crystal  space group  case  functional  remark  result  measured
AuSn3  P4/mmm  -  optB88-vdW  doubtful: it includes the strain energy of another functional's geometry  energy of formation 0.10 eV/atom  -
HfRb₄Se₄  No. 215  -  optB88-vdW  doubtful: it includes the strain energy of another functional's geometry  energy of formation -1.31 eV/atom  -
Ga2AlBAs4  P3m1  -3% uniaxial strain along [1-100]  PET-OMAD-S (machine-learned potential)  -  volume 20.1 Å³/atom  -
ordered Al₀.₅Ga₁.₅O₃  No. 146  -1.5% biaxial strain parallel to (0001)  r²SCAN+D3(BJ)  -  calculated band gap 3.93 eV  Al0.5Ga1.5O3 (alloy, monoclinic beta, C2/m): band gap 5.15 eV (film, XPS energy loss onset)
AlGa₂As₃  No. 44  +2% biaxial strain parallel to (001)  GFN1-xTB (tight binding)  without LO-TO splitting  top optical phonon 310 cm-1  -
AlTa₃C₂  No. 194  biaxially strained by +2% in the (0001) plane, cell otherwise fixed  DFT-PBE  -  calculated band gap 0.00 eV  -
ReMoP₂  No. 164  -  DFT-PBE  -  energy of formation -0.34 eV/atom  -
kotulskite (PdTe)  P63/mmc  -  DFT-r2SCAN  -  density of states within about 0.2 eV of the Fermi level 0.474 states/eV per atom; mean Fermi velocity 5.948 10⁵ m/s  -
silica (SiO₂)  No. 1  biaxially strained by +2% in the (001) plane, cell otherwise fixed  DFT-PBEsol  -  mean distance to the nearest neighbour 1.629 Å; shortest distance from O to its first shell of neighbours 1.617 Å; longest distance from O to its first shell of neighbours 1.652 Å  -
ordered ZnS₀.₅Te₀.₅  No. 160  +1.6% biaxial strain parallel to (0001)  PET-OMAD-S (machine-learned potential)  -  lowest optical phonon at the zone centre (negative if imaginary) 50.92 cm⁻¹  -
Zr₂Li₄SiGeO₁₀  No. 115  -  DFT-PBE  -  mean electron mass 1.07 m_e  -
MoVCl₆  No. 162  cell parameters taken from VMoBr₆  RPBE  -  net moment 0.58 μB/atom  -
ordered Sn₀.₂₅Si₀.₇₅O₂  No. 71  -  r²SCAN+rVV10  -  hole mass (harmonic mean over directions) 1.339 m_e  -
Al₂YLaSe₆  No. 155  -  vdW-DF-cx  -  energy of formation -1.37 eV/atom  -
VTiC  No. 156  -  PET-OMat-S (machine-learned potential)  -  shear modulus (Hill average) 59.86 GPa; Young's modulus (Hill average) 161.1 GPa; elastic constant C11 363.8 GPa; elastic constant C12 100.4 GPa; elastic constant C13 76.11 GPa; elastic constant C33 335.3 GPa  -
Ca₄Cl₅F₃  No. 215  -  DFT-r2SCAN  -  mean electron mass 0.89 m_e  -
GeBi₂Se₂Te₂  No. 25  -  optB88-vdW  -  volume 32.5 Å³/atom  -
TiZrSn₂O₆  No. 160  -  LAK  doubtful: it includes the strain energy of another functional's geometry  energy relative to the Pmm2 structure -20.52 meV/atom  -
sulfur (S)  No. 152  -  DFT-PBEsol  -  density 2.137 g/cm³; mean distance to the nearest neighbour 2.069 Å; lattice constant c 4.387 Å; mean distance from the S site to its 2 nearest neighbours 2.069 Å  S (rhombic α, Fddd): density 2.07 g/cm³ (293 K)
Sr₂BaO₃  No. 164  -2% uniaxial deformation along [0001]  DFT-PBEsol  -  lattice constant a 3.728 Å; lattice constant c 8.948 Å; density 5.558 g/cm³; mean distance to the nearest neighbour 2.602 Å; shortest distance from Ba to its first shell of neighbours 2.690 Å; longest distance from Ba to its first shell of neighbours 2.690 Å  -
hexagonal tungsten disilicide  -  -  SevenNet-l3i5 (machine-learned potential)  without LO-TO splitting  top optical phonon 366 cm-1  WSi2 (I4/mmm): highest zone-centre phonon 450 cm⁻¹ (film, Raman scattering)
Nb4TiN5  I4/mmm  -  MACE-MPA-0 (machine-learned potential)  -  bulk modulus 283 GPa  -
Nb₃Ta₃C₂P₄  No. 164  cell parameters taken from Ta₃Nb₃C₂As₄  DFT (LDA)  -  calculated band gap 0.00 eV  -
ordered Sn₀.₅Ge₀.₅O₂  No. 47  -  DFT-PBE  -  volume 11.3 Å³/atom  -
Hf₃CN₂  No. 164  cell parameters taken from Ti₃CN₂  DFT-PBEsol  -  mean distance to the nearest neighbour 2.115 Å; mean distance from the Hf site to its 6 nearest neighbours 2.118 Å  -
MnGeSb₂TeSe₄  No. 8  -  PET-OMat-S (machine-learned potential)  -  volume 27.3 Å³/atom  -
Fe5Ni  Cmmm  +1.5% biaxial strain in the (001) plane  optB88-vdW  -  calculated band gap 0.00 eV  -
Cd2SeTe  P3m1  +1.5% biaxial strain in the (0001) plane  DFT-HSE06  -  calculated band gap 0.88 eV  -
In₃Ni  No. 221  -  DFT-r2SCAN  -  density of states within about 0.2 eV of the Fermi level 0.470 states/eV per atom; mean Fermi velocity 9.054 10⁵ m/s  -
NbLaSr₂O₆  No. 123  -  DFT-PBE  -  density 5.085 g/cm³; mean distance to the nearest neighbour 2.266 Å; lattice constant a 4.352 Å; lattice constant c 8.675 Å; mean distance from the La site to its 6 nearest neighbours 2.265 Å  -
calcium zirconate (CaZrO₃)  No. 156  +2% biaxial strain parallel to (0001)  GW (G0W0 from PBE)  -  calculated band gap 5.28 eV  -
Co3Pb2  R-3m  -  DFT-PBEsol  -  volume 16.1 Å³/atom  -